Calculated properties

* MnFeCo6Ga4 (Cmmm), 1 + 1 superlattice: PET-OMat-S (machine-learned potential) compression modulus 167 GPa
* SrPt3B (P4mm): revTPSS (remark: doubtful: it includes the strain energy of another functional's geometry) ΔHf -0.52 eV atom⁻¹
* AlB2-type YB2 (No. 191): SevenNet-0 (machine-learned potential) elastic stiffness constant C44 114.6 GPa, VRH Poisson's ratio 0.211, longitudinal acoustic velocity (polycrystalline average) 7.594 km s⁻¹, polycrystalline transverse sound velocity 4.593 km s⁻¹, elastic-constant Debye temperature TD 656.9 K
* PbS2 (Pnnm): HLE16 median optical transition energy 4.796 eV
* Zr2Sn2S5Se2Te (No. 156), SL with (m, n) = (4, 4): r²SCAN+D3(BJ) cell volume per atom 24.8 Å³/atom
* ZnGePSb (No. 9): hybrid DFT (HSE06) calculated bandgap 1.24 eV
* CsRbMgCdSb2 (No. 25), SL with (m, n) = (1, 1): hybrid DFT (HSE06) ΔHf -0.58 eV atom⁻¹
* Au6CuPdIn2 (P3m1), 2 + 2 superlattice: hybrid DFT (HSE06) density of states N(E) averaged over approximately EF ± 0.4 eV 0.284 states/eV per atom
* InHSe (P-1): DFT (LDA) (remark: doubtful: it relaxed to a cell whose proportions differ from the given one's by over 8%) cell volume per atom 22.3 Å³/atom
* sodium zinc iron fluoride (Na2ZnFeF6) (No. 38), SL with (m, n) = (2, 2): DFT-PBEsol mass density 4.061 g/cm^3, average nearest-neighbor distance 2.097 Å, lattice constant a 14.91 Å, unit cell dimension b 3.011 Å, lattice parameter c 10.25 Å, average nearest-neighbor distance around Zn (CN = 6) 2.041 Å
* InSb2Te4, two-dimensional crystal: optPBE-vdW work function 4.91 eV
* Co4Pt2Al3Ga3 (Pmmm), 2 + 2 superlattice: DFT (r2SCAN) mass density 10.18 g/cm^3, average nearest-neighbor distance 2.499 Å, lattice constant a 2.793 Å, unit cell dimension b 9.591 Å, lattice parameter c 11.16 Å, average nearest-neighbor distance around Ga (CN = 13) 2.653 Å
* B2 MgY: hybrid DFT (HSE06) cell volume per atom 27.8 Å³/atom [experiment: volume 27.65 Å³/atom (diffraction)]
* chalcopyrite CdSiAs2: DFT (r2SCAN) ΔHf -0.20 eV atom⁻¹ [experiment: formation enthalpy -74.5 kJ/mol, or -0.193 eV/atom]
* Ag-Au-Al compound AgAuAl2 (No. 2), SL with (m, n) = (2, 2): r²SCAN-L calculated bandgap 0.00 eV
* YZnAsO (P4/nmm): r²SCAN+rVV10 cell volume per atom 17.0 Å³/atom